FeHgC4N4S4 (I-4); vdW-DF-C09; net magnetic moment: 0.3 μB/atom
B2NSb, sheet; DFT (PBEsol); ionization energy: 4.5 eV
Bi2CdK2Rb2 (R-3m); GAM (remark: doubtful: the gap is so narrow that the bands may be crossed or inverted); calculated smallest direct gap: 0.215 eV
ZnTlSbBr6 (P312); HSE06 hybrid DFT; mean electron effective mass: 1.21 m_e
GaRuF6 (R-3); r2SCAN meta-GGA; volume: 12 Å³/atom
C40 titanium disilicide, +2% (10-10) biaxial strain; HSE06 hybrid DFT; calculated band gap: 0.0 eV; vs expt.: unstrained TiSi2 (Fddd): band gap = 0 eV (a metal, no gap)
In4BP2As3 (R3m); PET-OMAD-S (machine-learned potential); bulk modulus: 64 GPa
Co3Ag3Mo2 (Amm2), uniaxially strained by -1.5% along [010]; DFT (PBEsol); net magnetic moment: 0.0 μB/atom
MnCaBaO4 (I4mm); r2SCAN meta-GGA; volume: 13 Å³/atom
hcp Fe (P63/mmc); MEAM (force field); shear modulus (Hill average): 46.79 GPa; Young's modulus (Hill average): 128.8 GPa; elastic constant C11: 234.6 GPa; elastic constant C12: 157.8 GPa; elastic constant C13: 124.6 GPa; elastic constant C33: 281.8 GPa; vs expt.: Fe (Im-3m): Young's modulus = 197 GPa (refined iron); Fe (α, Im-3m): shear modulus = 82 GPa (293 K)
Ni2AuIn2 (P3m1), at 8 GPa; MVS; density of states within about 0.2 eV of the Fermi level: 0.487 states/eV per atom
PtCo4Fe5 (P4/mmm); EAM (force field) (remark: doubtful: it relaxed to a cell whose proportions differ from the given one's by over 8%; without LO-TO splitting); highest zone-center phonon frequency: 289 cm-1
MoCa2O5 (C2); SevenNet-0 (machine-learned potential); bulk modulus: 70 GPa
Nb2WTaSi4P4 (I4mm); r2SCAN meta-GGA; density of states within about 0.4 eV of the Fermi level: 0.215 states/eV per atom; shear modulus (Hill average): 124.8 GPa; Young's modulus (Hill average): 306.3 GPa; elastic constant C11: 375.9 GPa; elastic constant C12: 63.39 GPa; elastic constant C13: 98.00 GPa
TaAl4C5 (I4/m); DFT (PBEsol); volume: 10 Å³/atom
Cu3Co2Mo3 (R32), lattice fixed to that of Mo3Rh2Cu3; DFT (PBEsol); elastic constant C13: 103.4 GPa; elastic constant C33: 295.8 GPa; elastic constant C44: 42.54 GPa; largest spin moment on one atom: 0.302 μB; Poisson's ratio (Hill average): 0.341; longitudinal speed of sound in a polycrystal: 4.980 km/s
GaLaH4F2 (I4/mmm); r2SCAN meta-GGA (remark: doubtful); hole mass (harmonic mean over directions): 0.536 m_e
Sc2CF2 (R-3m); rev-vdW-DF2; bulk modulus: 58 GPa
AlPd5 (Pmmn); r2SCAN meta-GGA; formation energy: -0.4 eV/atom
RuNiSrGe2 (I-4m2); PET-OMat-S (machine-learned potential); bulk modulus: 76 GPa
C13H10N4O5 (C2); r²SCAN+D3(BJ)-ATM (remark: doubtful); hole mass (harmonic mean over directions): 3.788 m_e
Al4Pt2Pd (C2/m); optB88-vdW; density of states within about 0.2 eV of the Fermi level: 0.366 states/eV per atom
VPd3 (Pm-3m); rSCAN (remark: doubtful: the cells may be in different spin or electronic states, so their differences needn't come from the stated change); net magnetic moment: 0.3 μB/atom
ordered Nb0.75Ta0.25Mo (P4/mmm); DFT (PBEsol) (remark: without LO-TO splitting); highest zone-center phonon frequency: 261 cm-1
In4Ta2Sc (I4/mmm); PET-MAD-S 1.6 (machine-learned potential) (remark: without LO-TO splitting); highest zone-center phonon frequency: 202 cm-1
CsBi4Te6 (cesium bismuth telluride) (C2/m), +2% biaxial (100) strain at constant perpendicular cell length; DFT (PBEsol); hole mass (harmonic mean over directions): 0.158 m_e; energy relative to the unstrained cell: 6.210 meV/atom; mean in-plane stress, positive in tension: 1.276 GPa
PbRaLi2Se4 (I-42m); PET-MAD-S 1.6 (machine-learned potential); elastic constant C44: 14.40 GPa; Poisson's ratio (Hill average): 0.288; longitudinal speed of sound in a polycrystal: 2.942 km/s; transverse speed of sound in a polycrystal: 1.606 km/s; elastic Debye temperature: 172.4 K
TaNbB3 (Amm2), +1.5% uniaxial strain along [010]; MACE-MPA-0 (machine-learned potential); energy relative to the unstrained cell: 2.179 meV/atom; uniaxial stress, positive in tension: 4.541 GPa
potarite (PdHg) (P4/mmm), +3% shear strain between [100] and [001]; r2SCAN meta-GGA; lowest optical phonon at the zone centre (negative if imaginary): 111.6 cm⁻¹
Ga4Li3NiCa2 (P-4m2); DFT (PBEsol); volume: 18 Å³/atom
W3ZrSi2 (Fmm2); MACE-MPA-0 (machine-learned potential); lowest optical phonon at the zone centre (negative if imaginary): 80.81 cm⁻¹
VCrRbCl6 (P-31c), +0.5% (0001) biaxial strain; r2SCAN meta-GGA; largest spin moment on one atom: 3.121 μB; energy relative to the unstrained cell: 0.194 meV/atom; mean in-plane stress, positive in tension: 0.275 GPa